{"compound": "Co3NiCu3", "space_group": "I4mm, tetragonal", "method": "EAM (force field)", "isotropic shear modulus μ (Hill approximation) [GPa]": 62.76, "isotropic Young's modulus in the Voigt–Reuss–Hill (VRH) scheme [GPa]": 164.4, "elastic modulus C11 [GPa]": 257.8, "elastic modulus C12 [GPa]": 58.82, "elastic modulus C13 [GPa]": 119.2, "elastic modulus C33 [GPa]": 184.1}
{"compound": "LaTiPO", "space_group": "P4/nmm, tetragonal", "system": "substitutional zirconium impurity at the lanthanum site (ZrLa), substitution level 1/8", "method": "WC", "remark": "doubtful: it includes the strain energy of another functional's geometry", "substitution energy [eV]": 0.98}
{"compound": "LiPtIn2", "space_group": "Fm-3m", "system": "neutral Li vacancy, 32-atom cell", "method": "DFT-PBEsol", "mean density of states in a window of roughly ±0.4 eV centred on EF [states/eV per atom]": 0.251}
{"compound": "BaIr2PdGa4", "space_group": "R-3m, rhombohedral", "system": "(11-20) facet, 8.5 Å thin film", "method": "DFT-HSE06", "remark": "doubtful: it includes the strain energy of another functional's geometry", "surface energy γ [J/m²]": 1.09}
{"compound": "BaCaAu2", "space_group": "P4/mmm", "method": "MS-PBEl", "mean density of states in a window of roughly ±0.4 eV centred on EF [states/eV per atom]": 0.643}
{"compound": "Pb4O2SBr2", "space_group": "C2/m, monoclinic", "system": "(010) facet, 8.1 Å thin film", "method": "HISS", "computed min. direct gap [eV]": 3.161}
{"compound": "Mn2AuN", "space_group": "R-3m, rhombohedral", "system": "neutral gold monovacancy (VAu), pure-element reservoirs, 28-atom supercell", "method": "DFT-r2SCAN", "E_f [eV]": 1.41}
{"compound": "TaAuAl", "space_group": "P4/nmm, tetragonal", "system": "(100) facet, 8.5 Å thin film", "method": "HSE12s", "work function [eV]": 3.98}
{"compound": "Sc4BBr3Cl2", "space_group": "C2/m, monoclinic", "method": "DFT-PBEsol", "bulk modulus B0 [GPa]": 34}
{"compound": "La3Pd2Au3", "space_group": "Cmcm, orthorhombic", "system": "(110) facet, 7.7 Å thin film", "method": "DFT-HSE06", "work function [eV]": 3.12}
{"compound": "coesite (SiO2)", "space_group": "C2/c, monoclinic", "method": "SevenNet-l3i5+D3(BJ) (machine-learned potential)", "V/N [A^3/atom]": 11.6, "measured": "volume 11.38 Å³/atom (diffraction)"}
{"compound": "La3Rh2NiSn3", "space_group": "P-62m", "system": "(10-10) surface, 19.4 Å film", "method": "PET-OMat-S (machine-learned potential)", "surface energy γ [J/m²]": 0.91}
{"compound": "KCaSbI6", "space_group": "P312, trigonal", "system": "(11-20) facet, 15.7 Å thin film", "method": "DFT-r2SCAN", "conduction band minimum below the vacuum level [eV]": 4.09}
{"compound": "rutile MgF2", "method": "DFT-PBEsol", "computed band gap Eg [eV]": 6.89, "measured": "band gap 12.4 eV (reflectance)"}
{"compound": "Cs2GeBr6", "space_group": "Fm-3m, cubic", "method": "BLYP+D3(BJ)", "remark": "doubtful", "hole effective mass (harmonic mean over directions) [mₑ]": 1.545}
{"compound": "CsF2", "system": "thin film exposing the (001) face, slab thickness of about 11 Å", "method": "DFT-HSE06", "remark": "doubtful: the average over energy may be far from the value at the Fermi level itself, and can even change the other way", "mean density of states in a window of roughly ±0.2 eV centred on EF [states/eV per atom]": 0.890}